Formula	Space group	Theory	Result	observed
BiTh3Se4Br	Pm	HSEsol	calculated E_g (direct) 0.54 eV; mass density 9.16 g cm⁻³; formation energy with respect to competing phases 61 meV/atom	-
calcite-type indium borate	R-3c	HSE06	calculated E_g (direct) 5.19 eV	-
BiCdSe2Br	C2/m	HSE06	calculated E_g (direct) 2.02 eV	-
Pb2Th5O12	C2/m	r2SCAN	calculated E_g (direct) 2.91 eV	-
K2TlScF6	F-43m	r²SCAN0	calculated E_g (direct) 8.01 eV; mass density 4.08 g cm⁻³; formation energy with respect to competing phases 35 meV/atom	-
hexagonal sodium bismuthide	P63/mmc	HSE06	calculated E_g (direct) 0.25 eV	Na3Bi (bilayer (two triple layers), (001) oriented, P63/mmc): band gap = 0.41 eV (few layers, film, 2 layers, 5 K, scanning tunnelling spectroscopy)
AgBaF5	P-1	r2SCAN	calculated E_g (direct) 1.92 eV	-
La3Bi5Se12	Cm	HSE06	calculated E_g (direct) 1.83 eV	-
Cr2VSe4	C2/m	HSE06	calculated E_g (direct) 1.41 eV	-
Bi3Fe5O12	Ia-3d	r²SCAN+U	calculated E_g (direct) 2.36 eV	-
Ba5Ta4O15	P-3m1	r²SCANh	calculated E_g (direct) 4.47 eV; bandgap calculated with spin–orbit coupling (SOC) 4.34 eV; mass density 7.99 g cm⁻³; formation energy with respect to competing phases -41 meV/atom	band gap = 4.5 eV (powder, diffuse reflectance)
beta-BaHf(PO4)2	-	HSE06	calculated E_g (direct) 6.38 eV	-
RbWF7	R3m	HSE06	calculated E_g (direct) 6.55 eV; mass density 3.32 g cm⁻³; formation energy with respect to competing phases -98 meV/atom	-
4H hexagonal perovskite BaCrO3	-	HSE06	calculated E_g (direct) 0.39 eV	-
NaTl4O2Br	C2/c	HSE06	calculated E_g (direct) 1.22 eV	-
BaGa2Se4	Cccm	HSE06	calculated E_g (direct) 2.92 eV	-
GdBiO4	I41/a	r²SCAN+rVV10	calculated E_g (direct) 1.42 eV	-
KAgO	Cmc21	PBEsol	calculated E_g (direct) 1.56 eV	-
PaOF3	C2/m	HSE06	calculated E_g (direct) 5.21 eV	-
InSbF6	R-3	HSE06	calculated E_g (direct) 4.25 eV	-
ordered Ba0.5Ca0.5CO3	P321	PBE0	calculated E_g (direct) 6.91 eV; mass density 3.66 g cm⁻³; formation energy with respect to competing phases 8 meV/atom	density = 3.6 g/cm³ (paralstonite)
lithium tetrafluoroborate	Cc	PBE0	calculated E_g (direct) 11.24 eV; mass density 1.87 g cm⁻³; formation energy with respect to competing phases -90 meV/atom	LiBF4 (orthorhombic): density = 1.967 g/cm³
potassium tetrafluoromanganate(III)	R-3	PBE	calculated E_g (direct) 1.74 eV	-
cubic silver(I) tungstate	-	HSE06	calculated E_g (direct) 3.36 eV; bandgap calculated with spin–orbit coupling (SOC) 3.28 eV; mass density 7.32 g cm⁻³; formation energy with respect to competing phases 8 meV/atom	band gap = 3.21 eV (powder, diffuse reflectance); Ag2WO4 (high-temperature, Pnn2): density = 7.88 g/cm³